Simulation summary

Compound, Space group, Method, Computed band gap [eV], experiment
kesterite Cu2ZnSnSe4, I-4, DFT-HSE06, 0.80, band gap 1.0 eV
LiCa7V8O16, C2/m, DFT-HSE06, 1.67, -
Na2LiAlP2, Ibam, DD-r2SCANH, 2.90, -
CdInBr3, Pnma, DFT-HSE06, 2.67, -
K3In2Te4, P1, r2SCANh, 1.95, -
LiZr2N3, Immm, DFT-HSE06, 1.60, -
V7Ga, F4132, DFT-r2SCAN, 0.00, -
atokite (Pd3Sn), -, DFT-r2SCAN, 0.00, -
lead uranate, Pbcm, an optimally tuned hybrid with spin-orbit coupling, 2.84, -
MnGe2Se4, C2/m, r2SCAN+U+rVV10, 0.86, -
BaBe2Si2O7, Pmn21, DFT-HSE06, 7.64, -
HgZnSe2, R3m, DFT-HSE06, 0.76, -